Formula  Space group  Case  measured  Functional  Remark  Result
Bi$_{2}$YO$_{4}$Cl  P4/mmm, No. 123  uniaxial ε_[001] = +2.25%, ε$_{⊥}$ = 0  -  PET-MAD-S 1.6 (machine-learned potential)  -  strain-induced change in total energy 2.181 meV atom⁻¹; uniaxial stress (+ tensile, − compressive) 1.815 GPa
Hf$_{2}$SrPbO$_{6}$  P4/mmm, No. 123  -  -  DFT (PBEsol)  without LO-TO splitting  top zone-centre optical mode 789 1/cm
Ga$_{4}$N$_{3}$As  P3m1, No. 156  under uniaxial strain of -1.5% in the [1-100] direction  -  DFT-LDA  -  electronic density of states near the Fermi level (within about 0.2 eV) 0.138 states/eV per atom; strain-induced change in total energy 1.892 meV atom⁻¹; uniaxial stress (+ tensile, − compressive) -3.070 GPa
AlGa$_{2}$As$_{3}$  Cm, No. 8  Cm configuration, 44% heteroatomic pairs  -  SevenNet-0 (machine-learned potential)  -  energy relative to the Cm ordering with 50% unlike pairs 0.834 meV atom⁻¹
NiFe$_{2}$Mn  P4mm, No. 99  -  -  DFT-LDA  doubtful  magnetization M 0.65 Bohr magnetons per atom
Ti$_{3}$SeS$_{2}$  Cm, No. 8  under uniaxial strain of +0.8% in the [100] direction  -  DFT (PBEsol)  -  V/N 15.1 Å³/atom
LaLuAl2O6  R32  at 8 GPa  -  DFT (PBE)  -  a 5.284 angstrom; lattice constant c 12.79 angstrom; mass per unit volume 7.473 g/cm3; average nearest-neighbor distance ⟨d$_{NN}$⟩ 1.972 angstrom; mean distance d$_{avg}$ of the 3 nearest atoms from the Lu site 2.234 angstrom
MnVO3  R3c  -  -  DFT (PBEsol)  -  electronic density of states near the Fermi level (within about 0.2 eV) 0.268 states/eV per atom; maximum spin magnetic moment on a single atom 1.148 Bohr magnetons
Ru$_{2}$SnPb$_{3}$O$_{9}$  P4/mmm, No. 123  -2% biaxial strain parallel to (100)  -  DFT (PBEsol)  -  magnetization M 0.22 Bohr magnetons per atom
BaSrTi2O6  P4/mmm  -2% biaxial strain in the (110) plane  -  DFT (PBE)  -  a 3.973 angstrom; lattice constant c 7.813 angstrom; mass per unit volume 5.614 g/cm3; average nearest-neighbor distance ⟨d$_{NN}$⟩ 2.119 angstrom; distance from oxygen to the closest atom in its first coordination shell 1.916 angstrom; d$_{max}$ from O to its first coordination shell 1.990 angstrom
Al$_{2}$Sc$_{5}$P$_{7}$  C2/m, No. 12  -  -  SevenNet-l3i5 (machine-learned potential)  without LO-TO splitting  top zone-centre optical mode 316 1/cm
trigonal tellurium  P3$_{2}$21, No. 154  +1.6% biaxial strain parallel to (0001)  unstrained Te (P3221): highest zone-centre phonon 141 cm⁻¹ (Raman at room temperature)  PBEsol+D3(BJ)  without LO-TO splitting  top zone-centre optical mode 129 1/cm
Rh$_{14}$Eu$_{2}$Sr$_{3}$B$_{10}$  Fmmm, No. 69  -  -  PBE+U  -  V/N 13.9 Å³/atom
monoclinic GeBiSbTe4  C2/m, No. 12  -  -  r2SCAN meta-GGA  -  E$_{form}$ 0.04 eV/atom
ordered In$_{0.75}$Ga$_{0.25}$Te$_{0.5}$Se$_{0.5}$  P3m1, No. 156  under uniaxial strain of +0.5% in the [1-100] direction  -  HSE03  -  calculated bandgap energy 0.63 eV
VZrO$_{4}$  P-3m1, No. 164  -  -  PBE+D3(BJ)  -  V/N 12.6 Å³/atom